Sr2SnO4 (Cmce) | DFT-HSE06 | calculated minimum direct band gap: 4.81 eV | crystal density: 5.73 g/cm3 | energy above the convex hull of competing phases: -11 meV atom⁻¹; vs experiment: optical gap 4.6 eV (roughly, at an unstated temperature, by optical absorption)
Ba7TiN6 (Pbcn) | DFT-r2SCAN | shear modulus: 23 GPa | Young modulus: 61 GPa
NiCu7 (Fm-3m) | DFT-r2SCAN | electron–phonon coupling constant times mean square phonon energy: 43.7 meV² | α²F-weighted log-average phonon energy from r2SCAN, including any correction for SOC: 19.0 meV
Bi2OSe2 (C2/m) | r²SCAN+rVV10 | κph,a (300 K, r2SCAN BTE): 0.96 W m-1 K-1 | lattice thermal cond. κ_latt ∥ b (T = 300 K, r2SCAN, Boltzmann eq.): 4.08 W m-1 K-1 | κL,c(300 K) from DFT (r2SCAN) + phonon BTE: 1.29 W m-1 K-1 | phonon mean free path at 50% cumulative lattice thermal conductivity at 300 K (BTE, r2SCAN): 15.8 nm | direction-averaged phonon thermal conductivity of the isotopically pure crystal at 300 K from the Boltzmann transport equation with r2SCAN: 2.10 W m-1 K-1 | relative weight of four-phonon processes in the scattering of heat-conducting phonons at 300 K (r2SCAN Boltzmann transport): 10.0 %